Formula & Space group & Theory & Volume [Å³ per atom] & expt. \\
\hline
monoclinic sulfur(VI) oxide (SO3) & P21/c, monoclinic & r2SCAN+D3(BJ) & 13.0 & volume = 13.78 Å³/atom (diffraction) \\
HfTa2VC3 & R3m & HSE06 & 12.0 & - \\